Calculated properties

With rSCAN, we obtain for PbSbNO2 [P4/mmm, no. 123] a N(E) within ~0.2 eV of E_F of 0.090 states/eV per atom.
Calculations on SiO2 [C2/m, no. 12] with DFT-PBEsol yield a volume of 8 A^3/atom. As measured, SiO2 (P3121) has a volume of 12.62 Å³/atom (diffraction).
Calculations on ScAuGa [C2/m, no. 12] with PET-OMAD-S (machine-learned potential) yield a volume of 18 A^3/atom.
With DFT (r2SCAN), we obtain for MgLaIrGe2 [I-4m2, no. 119] a lattice parameter a of 4.202 Å, a c lattice constant of 11.14 Å, a crystal density of 8.454 g/cm^3, a ⟨d_NN⟩ of 2.710 Å, a minimum first-shell coordination distance d_min of Ge of 2.576 Å and a longest Ge–X distance (X = first-shell neighbor) of 2.580 Å.
Calculations on PdHF6 [C2/m, no. 12] with r2SCAN+D3(BJ) (remark: doubtful) yield a volume of 12 A^3/atom.
With hybrid DFT (HSE06), we obtain for Ru6Cu2IrCo6 [Cm, no. 8] (uniaxial [001] strain of +0.8%) (remark: not the ground state) a N(E) within ~0.4 eV of E_F of 0.488 states/eV per atom, a spin polarization near the Fermi level of -19.25 % and a maximum local spin moment of 2.337 μB.
With DFT (LDA), we obtain for Pt10PbGe [Pmmm, no. 47] (remark: doubtful: it includes the strain energy of another functional's geometry) an enthalpy of formation of 0.0 eV/atom.
With SevenNet-0 (machine-learned potential), we obtain for wolframite-type MgWO4 [P2/c] (+1% biaxial strain in the (001) plane) a volume of 12 A^3/atom. In the lab, unstrained MgWO4 (P2/c) shows a volume of 10.98 Å³/atom (diffraction).
Calculations on ordered Hg0.5Zn0.5Se [P63mc, no. 186] with DFT (LDA) yield an incompressibility of 62 GPa.
Calculations on MnNi3Ga2 [P-3m1, no. 164] (120° spin-spiral state) with AM05 yield a magnetic moment of 0.0 μB/atom.
With MACE-MPA-0 (machine-learned potential), we obtain for CrFePt6 [P4/mmm, no. 123] (biaxial ε_∥ = -0.8%, (110) plane) a strain-induced change in total energy of 2.009 meV/atom and an average in-plane normal stress (+ tensile, − compressive) of -2.732 GPa.
Calculations on tetragonal urea (CH4N2O) (P = 1 GPa) with HISS yield a conduction-band effective mass of 0.80 m_0.